With PBEsol+D3, we obtain for Cu2Al (space group P-3m1, No. 164) a formation energy of -0.22 eV per atom. Measurements on Cu2Al (phase not stated) find a formation enthalpy of -16.5 kcal/mol, or -0.239 eV/atom (298 K).
With MACE-MPA-0 (machine-learned potential), we obtain for In4GaP3Sb2 (space group R3m, No. 160) (at 4 GPa) a volume of 27.3 Å³ per atom.
Calculations on YSI (space group Pmmn) with rVV10 yield a volume of 34.0 Å³ per atom.
Calculations on Sr2OI2 (space group Ibam, No. 72) (+2% biaxial strain in the (100) plane) with SCAN+rVV10 yield a volume of 31.8 Å³ per atom. Measurements on unstrained Sr2OI2 (Ibam) find a volume of 31.09 Å³/atom (173 K, diffraction).
Calculations on BaSn2 (space group Imma) with DFT-r2SCAN yield a volume of 34.2 Å³ per atom. In the lab, BaSn2 (P-3m1) shows a volume of 34.65 Å³/atom (293 K, diffraction).
With rVV10, we obtain for Sn2BiSbTe5 (space group R3m) a formation energy of -0.21 eV per atom.
Calculations on CsK3Au2Bi2 (space group Pm, No. 6) with DFT-HSE06 yield a computed smallest direct gap of 1.262 eV.
With TASK, we obtain for Cd3SnSe4 (space group I-42m, No. 121) a hole mass (harmonic mean over directions) of 0.885 m_e.
With SevenNet-0 (machine-learned potential), we obtain for CaIn3Zn (space group I4mm, No. 107) a volume of 25.9 Å³ per atom.
With DFT-PBEsol, we obtain for Ti2Cu2C (space group R-3m, No. 166) (on the lattice of Ti2Au2C) a resistivity times mean free path, ρλ (along c) of 20.07 10⁻¹⁶ Ω m².
With rVV10, we obtain for epsilon-indium(II) selenide an energy relative to the R3m structure of 0.49 meV/atom.
With r2SCAN+SOC, we obtain for SrZnSn (space group P6_3/mmc, No. 194) a formation energy of -0.62 eV per atom.
Calculations on NiSnF6 (space group R-3) (-3% uniaxial strain along [0001], other dimensions held) with LAK yield a largest spin moment on one atom of 1.802 μB.
With DFT-PBEsol, we obtain for scandium sesquisulfide (space group R-3c, No. 167) (+1.6% biaxial strain in the (11-20) plane, other dimensions held) a static dielectric constant of 24.9.
With DFT (LDA), we obtain for AgAuZnGeSe4 (space group I-4) a highest zone-centre vibration of the computed cell of 253.7 cm⁻¹.
With DFT (LDA), we obtain for ordered CdCl1.5Br0.5 (space group Pmm2, No. 25) a lowest optical phonon at the zone centre (negative if imaginary) of 36.33 cm⁻¹.
With PET-OMAD-S (machine-learned potential), we obtain for CaCdCu4O6 (space group Pmm2, No. 25) (+3% biaxial strain in the (100) plane) a lowest optical phonon at the zone centre (negative if imaginary) of 65.34 cm⁻¹.
With AM05, we obtain for V4GaGe (space group P4/mmm, No. 123) (+2% biaxial strain in the (001) plane, other dimensions held) a density of states within about 0.2 eV of the Fermi level of 0.814 states/eV per atom, an energy relative to the unstrained cell of 13.49 meV/atom and a mean in-plane stress, positive in tension of 7.834 GPa.
Calculations on Sn2S3Te (space group C2/m) with rVV10 yield a formation energy of -0.37 eV per atom.
Calculations on Ba2Sr2P2O (space group I4/mmm, No. 139) (+1% biaxial strain in the (001) plane) with DFT-HSE06 yield a lattice constant a of 4.912 Å, a lattice constant c of 16.69 Å, a density of 4.354 g/cm³, a mean distance to the nearest neighbour of 2.815 Å, a shortest distance from Sr to its first shell of neighbours of 2.456 Å and a longest distance from Sr to its first shell of neighbours of 2.456 Å.
With r2SCAN+D3(BJ), we obtain for TiMoS2Te2 (space group P3m1, No. 156) (+4.5% shear strain between [11-20] and [0001]) a mean distance to the nearest neighbour of 2.522 Å, a shortest distance from Mo to its first shell of neighbours of 2.444 Å and a longest distance from Mo to its first shell of neighbours of 2.721 Å.
Calculations on Cd2GeSe4 (space group I-42m, No. 121) (+2.4% biaxial strain in the (001) plane, other dimensions held) with DFT-PBEsol (remark: without LO-TO splitting) yield a highest zone-center phonon frequency of 272 cm⁻¹.
With DFT-PBEsol, we obtain for rock-salt BaO (space group Fm-3m) (+2.4% biaxial strain in the (001) plane, other dimensions held) a lowest optical phonon at the zone centre (negative if imaginary) of -56.27 cm⁻¹, a mean electronic relative permittivity of 4.244, a long-wavelength refractive index (mean over directions) of 2.060 and a birefringence (extraordinary less ordinary index) of 0.015. When unstrained BaO (rock-salt, Fm-3m) is measured, the refractive index is 1.98 (at 589 nm). When unstrained BaO (rocksalt, Fm-3m) is measured, the electronic permittivity is 3.83.
Calculations on ordered Hg0.5Zn0.5Se (space group Pna2_1, No. 33) with DFT-r2SCAN yield a formation energy of -0.54 eV per atom.